First-principles data

1. rhombohedral Fe-Co compound FeCo₂ (R3m): DFT-r2SCAN average DOS within approximately ±0.4 eV of the Fermi level 0.780 states/eV per atom, degree of spin polarisation around EF -67.48 %, largest local spin magnetic moment μ_spin 3.134 μ_B
2. rhombohedral zirconium indium carbide (Zr₂InC) (R3̄m), neutral boron interstitial, 52-atom cell, from the pure elements: r2SCAN+SOC defect formation energy 1.3 eV
3. monoclinic ruthenium oxide (Ru₂O₅) (C2/m), neutral missing oxygen atom (site 2 of 3), 28-atom cell: r2SCAN+D3(BJ)-ATM average DOS within approximately ±0.4 eV of the Fermi level 0.488 states/eV per atom
4. cubic Li-Ni-In compound Li₂NiIn (F4̄3m), silver-on-lithium substitution (next to 4 Li and 4 Ni), 1 in 16: DFT-r2SCAN lattice parameter a 6.164 Å, doped-site bond distance d_avg, averaged over the 8 nearest neighbours 2.667 Å, relative variation of the volume per atom 0.325 %
5. triclinic K₂Sb₂STe₂Se (P1): PET-OMat-S (machine-learned potential) formation energy from the elements -0.6 eV atom⁻¹
6. monoclinic molybdenum arsenide (MoAs₂) (C2/m): DFT-r2SCAN lattice parameter a 9.070 Å, length of lattice vector b 3.325 Å, cell parameter along the c axis 7.743 Å [experiment: a = 9.064, b = 3.295, c = 7.715 Å (on the paper's own axes)]
7. KBH4 (P42/nmc), (100) surface, 11.6 Å film: SG4 surface formation energy 0.2 J/m^2
8. In3GaSb4 (C2), Te substituting for Sb (site 1 of 2), 1 in 12: r2SCAN+SOC average DOS within approximately ±0.4 eV of the Fermi level 0.391 states/eV per atom
9. monoclinic tungsten molybdenum oxide (WMoO₆) (Pm): r2SCAN+rVV10 V/N 12 Å³/atom
10. diamond cubic Sn(3 1 1) surface, 7.9 Å film, hydrogen-capped: r2SCAN+rVV10 electron affinity 3.8 eV
11. trigonal Ba-Pt-Au compound Ba₆Pt₂Au (P3̄1m): DFT-HSE06 average DOS within approximately ±0.4 eV of the Fermi level 0.588 states/eV per atom
12. 1T-VS₂, tellurium-on-vanadium substitution, 25% Te: mBEEF average DOS within approximately ±0.4 eV of the Fermi level 0.346 states/eV per atom, degree of spin polarisation around EF 75.87 %, total spin moment ms of the cell 3 μ_B, largest local spin magnetic moment μ_spin 1.494 μ_B